We ran r²SCAN on the monoclinic SrScAgTe3 (100) surface (space group P21/m, monoclinic) (16.2 Å film) and found that its E_vac − E_CBM is 4.58 eV.
We ran PET-MAD-S 1.6 (machine-learned potential) on the orthorhombic BaCaGe (100) surface (space group Pnma, orthorhombic) (4.2 Å film) and found that its specific surface energy is 0.52 J m-2.
When the tetragonal Pt4AuCu (110) surface (space group P4/mmm, tetragonal) (7.8 Å film) is calculated with HSE, the DOS within ~0.2 eV of EF is 0.587 states/eV per atom.
When tetragonal Sr2CuFeO3S (space group P4/nmm, tetragonal) is calculated with DFT-LDA, the DOS within ~0.4 eV of EF is 0.430 states/eV per atom, the degree of spin polarisation around EF is -59.22 % and the highest spin magnetic moment among all atomic sites is 3.385 μ_B. In the lab, Sr2CuFeO3S (P4/nmm) shows an ordered moment of 3.42 μB (for Fe, 1.5 K, neutron powder diffraction).